{"compound": "W3Se4S2", "space_group": "No. 63", "method": "the study of doping limits (r2SCAN+rVV10, against HSE06's band edges)", "E_CBM − E_pin for n-type doping [eV]": -1.10}
{"compound": "CsInSn3Se2S6", "space_group": "P-3m1", "method": "HSE06 hybrid DFT", "calculated direct gap Eg^dir [eV]": 2.07}
{"compound": "Ba5(BO3)3Br", "space_group": "C2221", "method": "HSE06 hybrid DFT", "calculated direct gap Eg^dir [eV]": 5.59}
{"compound": "Hf2In2N", "space_group": "No. 164", "method": "r2SCAN+rVV10", "calculated band gap Eg [eV]": 0.00}
{"compound": "Ti5Si3N", "space_group": "No. 193", "system": "(10-10) surface plane", "method": "r2SCAN meta-GGA", "work function Φ [eV]": 4.52}
{"compound": "CaAl2S4", "space_group": "I422", "system": "(100) surface", "method": "r2SCAN meta-GGA", "VBM depth below vacuum [eV]": 6.84}
{"compound": "RbFeSe2", "space_group": "No. 15", "system": "(010) surface plane, slab: large", "method": "the study of adsorption in HSE06 (starting from r2SCAN+rVV10's structures)", "HSE06 adsorption energy of H [eV]": 0.34}
{"compound": "Pt2Ga", "space_group": "No. 225", "system": "(110) surface plane", "method": "r2SCAN meta-GGA", "work function Φ [eV]": 5.12}
{"compound": "Cs2Ba4Sc20Hf2Ge6N17", "space_group": "No. 139", "method": "DFT (PBEsol)", "volume [Å3/atom]": 17.2}
{"compound": "TiCoGe", "space_group": "No. 62", "method": "r2SCAN meta-GGA", "incompressibility [GPa]": 157}
{"compound": "A-type samarium sesquioxide", "method": "r2SCAN meta-GGA", "incompressibility [GPa]": 144, "experiment": "Sm2O3 (C2/m): bulk modulus 153 GPa (powder, pressure-volume equation of state)"}
{"compound": "NaZr6Co4As7", "space_group": "No. 156", "method": "r2SCAN meta-GGA", "magnetic moment per atom [μB/atom]": 0.00}
{"compound": "Ca8Al3", "space_group": "P-1", "method": "r2SCAN meta-GGA", "remark": "the magnetic order is undecided", "largest local moment [μB]": 0.11, "magnetization [T]": 0.02, "modulus of the electron spin polarization P(EF) [%]": 35}
{"compound": "Sr5W3O14", "space_group": "No. 41", "system": "(111) surface plane", "method": "r2SCAN meta-GGA", "remark": "may be polar", "surface energy γ [J/m²]": 0.96}
{"compound": "SrMg5Sn3N8", "space_group": "P1", "method": "r2SCAN meta-GGA", "formation energy from the elements [eV per atom]": -0.54}
{"compound": "La2YO3TeI", "space_group": "No. 129", "method": "r2SCAN meta-GGA", "formation energy from the elements [eV per atom]": -3.18}
{"compound": "GdLu2H3O3", "space_group": "Imm2", "method": "PBEsol, at the ground state's structure", "estimated energy separation from the Ce³⁺ 5d state to the conduction band minimum [eV]": 0.77}
{"compound": "Ce2Ni4Al3", "space_group": "No. 64", "system": "(021) surface plane", "method": "RPBE", "DFT (RPBE) adsorption energy for O* [eV]": -2.08, "DFT (RPBE) adsorption energy for C* [eV]": 1.92, "carbon adsorption energy minus oxygen adsorption energy calculated with the RPBE functional [eV]": 4.01}
{"compound": "B3 magnesium monosulfide", "method": "r2SCAN+rVV10", "volume [Å3/atom]": 22.5, "experiment": "MgS (Fm-3m): volume 17.61 Å³/atom (diffraction)"}
{"compound": "Al2O2(CN2)", "space_group": "No. 36", "method": "r2SCAN+rVV10", "calculated band gap Eg [eV]": 4.13}
{"compound": "PtAl", "space_group": "No. 194", "method": "r2SCAN meta-GGA", "incompressibility [GPa]": 160}
{"compound": "Ti7Al3B20", "space_group": "P6/mmm", "method": "r2SCAN meta-GGA", "shear modulus [GPa]": 170, "elastic modulus (E) [GPa]": 412}
{"compound": "Te4S5", "space_group": "No. 5", "method": "r2SCAN+rVV10", "formation energy from the elements [eV per atom]": 0.05}
{"compound": "Cu2MgSnTe4", "space_group": "No. 82", "method": "r2SCAN meta-GGA", "shear modulus [GPa]": 20, "elastic modulus (E) [GPa]": 53}